crystal  symmetry  system  theory  result  experiment
Pt2RbSe3  R-3m  -  r2SCAN+rVV10  volume per atom 26.2 Å³ per atom  -
Li24RhNb7O32  Cm  -  HSE06 hybrid DFT  computed bandgap 1.80 eV  -
ordered ZnSnSb1.5P0.5  C2  -  HSE06 hybrid DFT  computed minimum direct energy gap 0.64 eV  -
6H-perovskite Ru2NiBa3O9  -  -  r2SCAN meta-GGA  G-modulus 60 GPa; modulus of elasticity in tension 156 GPa  -
MgGaAlO4  P4122  -  HSE06 hybrid DFT  volume per atom 9.6 Å³ per atom  -
Al4SiC4  P63mc  -  r2SCAN+rVV10  volume per atom 11.1 Å³ per atom  volume = 11.20 Å³/atom (298 K, diffraction)
BiTh(110) surface  Pm-3m  -  r2SCAN meta-GGA  specific surface energy 0.68 J m-2  -
α-gallium orthophosphate  -  -  G0W0 from r2SCAN  computed Eg^G₀W₀ 8.32 eV  band gap = 7.1 eV
Ga31WSb24As8  Cm  -  r2SCAN+rVV10  bulk modulus K 60 GPa  -
Bi2SbTe2S  P-3m1  V_Sb^{0}  r2SCAN+rVV10  ΔM_tot per vacancy 1.86 μB  -
ordered Hf0.25Zr0.75O2  P-1  -  r2SCAN (on a learned potential's structures, which DFT didn't relax again where its forces were small, with any size correction from that potential's own relaxations)  interstitial Cu migration barrier along the lowest-energy path 1.734 eV  -
chalcopyrite lithium indium telluride  -  -  r2SCAN meta-GGA  bulk modulus K 26 GPa  -
RhNi15Sr16O48  Cm  -  r2SCAN+U  G-modulus 48 GPa; modulus of elasticity in tension 124 GPa  -
AlAu3Cu4(113) surface  P4/mmm  -  r2SCAN meta-GGA  electron work function 4.84 eV  -
CuNd2Te4  P21  -  r2SCAN meta-GGA  calculated density 6.88 g/cm^3; signed distance to the hull of all other phases (positive above) 31 meV atom⁻¹; density of states at the Fermi energy 0.07 per eV per atom  -
Ga3Ca2  Fdd2  F_i  BEEF-vdW  F binding energy (one added atom) 4.30 eV; partial atomic volume of a single added F atom 13.8 Å^3; change in total magnetization of the cell upon insertion of one F atom 0.00 μB  -
cubic perovskite BZO(110) surface  -  -  r2SCAN+rVV10  specific surface energy 1.56 J m-2  -
Ba2Ta2O7  Cmcm  -  DD-r2SCANH with spin-orbit coupling  computed bandgap 5.22 eV  -
rhombohedral aluminium carbide(11-20) surface  -  -  band alignment in G0W0 (on r2SCAN's bands)  G0W0 ionization potential 5.61 eV; G0W0 electron affinity 3.19 eV  -
TiFe8Mn7La8Ca8O48  P1  -  r2SCAN+U  max. atomic moment 3.93 μB; magnetization 0.78 T; energy change from FM to the most stable non-FM ordering 5 meV per magnetic atom  -
AgPdCa2  P4/mmm  -  r2SCAN meta-GGA  calculated density 5.25 g/cm^3; signed distance to the hull of all other phases (positive above) 24 meV atom⁻¹; cohesive energy (E_coh) 3.27 eV/atom; density of states at the Fermi energy 0.41 per eV per atom  -
InCu3Te4  P-4m2  V_Cu^{0}  r2SCAN+rVV10  ΔM_tot per vacancy 0.00 μB  -
ScBi3S6  R-3  Fe_Sc  r2SCAN, against HSE06's band edges  donor level below the CBM 1.85 eV; acceptor ionisation energy (EA − EV) 1.44 eV; deepest defect level measured from the nearest band edge 1.00 eV  -
Ga2Cu4Sr  I4/mcm  -  r2SCAN meta-GGA  G-modulus 34 GPa; modulus of elasticity in tension 92 GPa  -